[EAM (force field)] PtAgCu2 (R3m): mean atomic volume = 13.9 Å³/atom
[DFT-LDA] ordered Ti0.5Zr0.5Ge (No. 38), in the unit cell of TiTaGe2: density of states at the Fermi level = 0.889 states/eV per atom, average electron speed at the Fermi level = 3.633 10⁵ m/s
[GGA-PBEsol] CuIn (No. 221): density ρ = 8.876 g cm⁻³, mean nearest-neighbour distance = 2.788 angstrom, lattice parameter along the a axis = 3.219 angstrom, min. NN distance for Cu = 2.788 angstrom
[GGA-PBE] CsRbSn2Br6 (No. 123): lattice parameter along the a axis = 5.892 angstrom, lattice constant c = 23.57 angstrom, density ρ = 3.796 g cm⁻³, mean nearest-neighbour distance = 3.177 angstrom
[GGA-PBE] BiSb (bismuth antimonide) (No. 216): heat of formation = 0.23 eV atom⁻¹
[GW (G₀W₀@PBE)] BeZnO2 (No. 156), -1.5% strain along [1-100], no Poisson relaxation: computed bandgap = 4.03 eV
[WC] TaTiO4 (Cmmm), +1.5% biaxial strain in the (100) plane, other dimensions held: net magnetic moment μ = 0.12 μB per atom
[r²SCAN] Mg2CdZnO4 (Pm): mean atomic volume = 12.9 Å³/atom
[r²SCAN] SnSe (Cmcm), -1% uniaxial strain along [100]: direction-averaged hole mass mh (harmonic mean) = 0.136 m₀ [experiment: unstrained SnSe (orthorhombic Pnma (layered, black-phosphorus-like)): hole mass = 0.2 m_e (Shubnikov-de Haas oscillations)]
[r²SCAN] NiSc (No. 221), +1.5% biaxial strain parallel to (001) (remark: doubtful: the k-mesh, or the interpolation on it, may be too coarse): D(E) averaged from about 0.2 eV below to about 0.2 eV above EF = 0.634 states/eV per atom
[MACE-MPA-0 (machine-learned potential)] SrGdCuO4 (I4mm): heat of formation = -2.34 eV atom⁻¹
[GGA-PBEsol] zinc-blende indium(III) nitride: mean atomic volume = 15.5 Å³/atom [experiment: InN (P63mc): volume = 15.39 Å³/atom (diffraction)]
[GGA-PBE] NiAs-type vanadium phosphide: D(E) averaged from about 0.2 eV below to about 0.2 eV above EF = 0.594 states/eV per atom, average electron speed at the Fermi level = 2.613 10⁵ m/s
[EAM (force field)] Co5Pd (P-3m1), -1.6% uniaxial strain along [1-100]: mean atomic volume = 11.8 Å³/atom
[TPSS] CoNiSi2 (No. 25), -1.5% uniaxial strain parallel to [001]: D(E) averaged from about 0.2 eV below to about 0.2 eV above EF = 0.316 states/eV per atom, average electron speed at the Fermi level = 4.470 10⁵ m/s, spin polarization near the Fermi level = -23.36 %, maximum site-projected spin moment = 0.379 μB, energy difference ΔE with respect to the unstrained lattice = 2.991 meV per atom, tension-positive uniaxial stress = -5.762 GPa
[MACE-MPA-0 (machine-learned potential)] LaCrTeO6 (No. 163), +2.25% strain along [11-20], no Poisson relaxation: energy difference ΔE with respect to the unstrained lattice = 5.161 meV per atom, tension-positive uniaxial stress = 5.281 GPa